| compound | space group | case | method | remark | result | measured |
|---|---|---|---|---|---|---|
| cubic ScTaFe$_{4}$ | F$\bar{4}$3m | - | r2SCAN+rVV10 | - | electronic density of states near the Fermi level (within about 0.4 eV) 0.533 states/eV per atom; spin polarization ratio near the Fermi energy 6.51 %; largest atomic spin magnetic moment 2.444 Bohr magnetons | ScTaFe4 (alloy, P63/mmc): ordered moment = 0.32 μB (for Fe, 1.5 K, neutron powder diffraction) |
| Sn2Mo2S5Se3 | Cm | - | PET-MAD-S 1.6+D3(BJ) (machine-learned potential) | - | volume 22.1 Å³ per atom | - |
| cubic CrAsTe | P2$_{1}$3 | - | GGA-PBEsol | - | CBM effective mass 0.35 m_0 | - |
| monoclinic ScInTe$_{3}$ | Cc | lutetium-for-scandium substitution, site fraction 1/6 | r2SCAN+rVV10 | - | substitutional energy -0.24 eV | - |
| Y4InSe3 | I4/mmm | neutral In vacancy, 32-atom cell, from the pure elements | r2SCAN+D3(BJ) | - | E$_{f}$ 2.10 eV | - |
| tetragonal RhCu$_{2}$Al$_{3}$ | P4/mmm | germanium-for-aluminum substitution (next to 6 Al, 4 Cu and 4 Rh), site fraction 1/12 | r²SCAN | - | electronic density of states near the Fermi level (within about 0.4 eV) 0.327 states/eV per atom | - |
| IrNi2CuAl4 | Pmm2 | neutral Ni vacancy (site 2 of 4), 32-atom cell, from the pure elements | r²SCAN | - | E$_{f}$ 1.05 eV | - |
| trigonal ordered Hf$_{0.25}$Ti$_{0.75}$Zn$_{2}$ | P3m1 | neutral antisite hafnium on the zinc sublattice (site 1 of 4), cell size N$_{atoms}$ = 36 | GGA-PBEsol | - | electronic density of states near the Fermi level (within about 0.4 eV) 0.753 states/eV per atom; spin polarization ratio near the Fermi energy -6.26 %; cell spin magnetic moment 11.52 Bohr magnetons; largest atomic spin magnetic moment 0.957 Bohr magnetons | - |
| monoclinic Sn$_{4}$PtS$_{9}$Se | Cm | sheet, 1 layer thick | r2SCAN+D3(BJ) | doubtful | EA 4.91 eV | - |
| La2Pd4Sn3Ge | C222 | Mg substituting for Sn (4-fold site), 1 in 9 | r²SCAN | doubtful: the k-mesh, or the interpolation on it, may be too coarse | a 6.417 Å; unit-cell edge length b 6.460 Å | - |
| rhombohedral Sc$_{2}$Te$_{3}$ (scandium(III) telluride) | R$\bar{3}$ | (11$\bar{2}$0)-oriented surface, film 7.0 angstroms in thickness | EV93 | - | ionisation energy 5.28 eV | - |
| PtSSe | C2/m | sheet, 3 layers | HSE06+D3 | - | calculated direct band gap 1.588 eV | - |